| Compound | Space group | System | Theory | Result | measured |
|---|---|---|---|---|---|
| rhombohedral zinc metaborate | R-3 | - | HSE06 | calculated minimum direct band gap 7.22 eV | - |
| triclinic Ge4Te3Se4 | P-1 | - | HSE06 | calculated minimum direct band gap 0.66 eV; calculated electronic band gap E_g with SOC included 0.59 eV | - |
| monoclinic Li2GaBS4 | Pc | - | HSE06 | calculated minimum direct band gap 4.38 eV; calculated electronic band gap E_g with SOC included 4.36 eV; mass per unit volume 2.66 g cm⁻³; energy relative to the most stable decomposition products 21 meV atom⁻¹ | - |
| orthorhombic TlZnOF3 | Pmn2_1 | - | HSE06 | calculated minimum direct band gap 2.02 eV; calculated electronic band gap E_g with SOC included 2.00 eV | - |
| triclinic Mg2Nb2O7 | P1 | nonmagnetic calculation | r2SCANh | calculated minimum direct band gap 4.86 eV; mass per unit volume 4.12 g cm⁻³ | - |
| monoclinic Zr5Mo11TcSbO48 | Cm | - | HSE06 | calculated minimum direct band gap 2.38 eV; calculated electronic band gap E_g with SOC included 2.36 eV | - |
| orthorhombic CdCoS2 | Pna2_1 | - | r2SCAN+rVV10 | calculated minimum direct band gap 1.46 eV | - |
| chalcopyrite copper indium telluride | - | - | HSE06 | calculated minimum direct band gap 1.02 eV; calculated electronic band gap E_g with SOC included 0.77 eV | band gap = 1.0 eV, band gap = 0.95 eV |